When ordered HfS0.5Se0.75Te0.75 [#156] is calculated with LDA (remark: doubtful: it includes the strain energy of another functional's geometry), the enthalpy of formation is -1.2 eV atom⁻¹.

When ordered Ga0.5Al0.5As0.5P0.5 [#6] is calculated with GW (G₀W₀@PBE), the calculated direct band gap is 1.954 eV.

We ran rev-vdW-DF2 on 1T-rhodium ditelluride and found that its (ρλ)_ab is 10.64 10⁻¹⁶ Ω m² and its ρλ along the c-axis is 19.17 10⁻¹⁶ Ω m².

We ran RPBE on Pb2HfRuO6 [P4mm] and found that its net magnetic moment μ is 0.2 μB/atom.

When hcp Li [P63/mmc] (+3.6% biaxial strain in the (11-20) plane) is calculated with MEAM (force field) (remark: without LO-TO splitting), the highest Γ-point phonon frequency is 230 cm-1.

When WMoSe4 [P-6m2] (+1.5% biaxial strain in the (0001) plane, other dimensions held) is calculated with r2SCAN, the hole effective mass (harmonic mean over directions) is 0.775 m_e.

When Ga5InN6 [#156] is calculated with r2SCAN, the volumetric mass density is 6.258 g/cm3, the mean NN distance is 1.957 Å, the a is 3.241 Å, the unit-cell parameter c is 15.97 Å and the mean N-site bond distance (CN = 4) is 1.990 Å.

We ran PBE on ordered LiCl0.5I0.5 [#166] ((10-10) plane strained biaxially by -3.6%, remaining dimensions unchanged) and found that its strain energy is 11.46 meV atom⁻¹ and its direction-averaged in-plane stress σip (positive for tension) is -2.515 GPa.

When B4NPSb2 [#160] (at 1 GPa) is calculated with PBEsol, the volume per atom is 13 Å3/atom.

We ran PET-MAD-S 1.6 (machine-learned potential) on TiZr2Ta5Si4 [Cmm2] (-2% uniaxial strain along [010]) and found that its strain energy is 5.747 meV atom⁻¹ and its uniaxial stress σ (positive in tension) is -5.421 GPa.

When InAlO3 [#146] is calculated with PBEsol, the calculated direct band gap is 2.546 eV.

We ran PBE on HfTi2N3 [#164] (uniaxially strained by -1.5% along [0001]) and found that its calculated Eg is 0.0 eV.

We ran PBE on polar orthorhombic hafnium(IV) oxide [#29] and found that its enthalpy of formation is -3.5 eV atom⁻¹. When HfO2 (phase not stated) is measured, the formation enthalpy is -271.5 kcal/mol, or -3.924 eV/atom (298 K).

When W2MoN3 [P-6m2] (-2% biaxial strain in the (0001) plane) is calculated with PBEsol, the minimum optical phonon frequency ω_min at the Γ point (imaginary modes negative) is 92.89 cm-1.

We ran LDA on RhAl2 [#225] and found that its volume per atom is 16 Å3/atom.

When SbVS4 [P-6m2] is calculated with LDA, the average DOS within approximately ±0.2 eV of the Fermi level is 0.685 states/eV per atom, the spin polarization near EF is -21.12 % and the maximum site-projected spin moment is 0.464 μ_B.

When HfCoNiSi2 [#119] is calculated with PBEsol (remark: doubtful), the net magnetic moment μ is 0.1 μB/atom.

When Ga2InAlAs4 [P3m1] is calculated with MS2 (remark: doubtful: it includes the strain energy of another functional's geometry), the enthalpy of formation is -0.3 eV atom⁻¹.

When Mn3SbBi [#166] is calculated with PBE, the maximum site-projected spin moment is 3.100 μ_B.

We ran PBE on Ba10InAl10Bi [#25] (remark: doubtful: it includes the strain energy of another functional's geometry) and found that its enthalpy of formation is -0.4 eV atom⁻¹.

We ran PBEsol on MoFe2B4 [#71] (uniaxially strained by +1.5% along [001]) and found that its a is 2.958 Å, its b-axis lattice constant is 3.043 Å, its unit-cell parameter c is 12.69 Å, its volumetric mass density is 7.292 g/cm3, its mean NN distance is 1.943 Å and its shortest Mo–neighbor distance in the first coordination shell is 2.320 Å. When MoFe2B4 (Immm) is measured, a = 2.987, b = 3.097, c = 12.75 Å (single crystal, 293 K, single-crystal X-ray diffraction, on the paper's own axes).

We ran CHGNet 0.3.0 (machine-learned potential) on Ca2ZrRuO6 [#87] (at 1.5 GPa) and found that its volume per atom is 13 Å3/atom.

When Pb2SnTiO6 [#38] (-0.5% isotropic strain within the (001) plane) is calculated with WC, the volume per atom is 13 Å3/atom.

We ran LDA on monoclinic InGaO3 [#12] and found that its calculated Eg is 1.5 eV. As measured, InGaO3 (C2/m) has a band gap of 3.3 eV (β-Ga2O3 type, approximate).

When LuYAl2O6 [#123] (at 4.5 GPa) is calculated with LAK, the hole effective mass (harmonic mean over directions) is 0.763 m_e.

When ordered Ba0.5Ca0.5ZnGe [#187] is calculated with MACE-MPA-0 (machine-learned potential), the elastic stiffness constant C44 is 22.90 GPa.

We ran MACE-MPA-0 (machine-learned potential) on CdIn4As4Se [#160] and found that its enthalpy of formation is -0.3 eV atom⁻¹.

When BaB2ZrO6 [#148] (+1% isotropic strain within the (0001) plane) is calculated with PET-MAD-S 1.6 (machine-learned potential), the volume per atom is 13 Å3/atom. When unstrained BaB2ZrO6 (R3c) is measured, the volume is 13.07 Å³/atom (diffraction).

When ordered Si0.5Ge0.5 [#119] (-0.8% isotropic strain within the (001) plane) is calculated with GLLB-SC, the electron band mass is 0.27 m_e.

We ran PBE+U on Mn4FeVO8 [#12] and found that its net magnetic moment μ is 0.3 μB/atom.

We ran MACE-MPA-0 (machine-learned potential) on KTi2TaO6 [P4mm] (remark: not the ground state; without LO-TO splitting) and found that its highest Γ-point phonon frequency is 835 cm-1.

We ran SevenNet-0 (machine-learned potential) on ordered Sn0.125Si0.875 [#115] and found that its elastic stiffness constant C44 is 43.04 GPa, its VRH Poisson's ratio is 0.289, its empirical-model Hv is 5.752 GPa, its longitudinal wave speed cL in a polycrystal is 6.532 km s⁻¹, its shear sound speed (polycrystalline) is 3.558 km s⁻¹ and its θD from elastic constants is 423.3 K.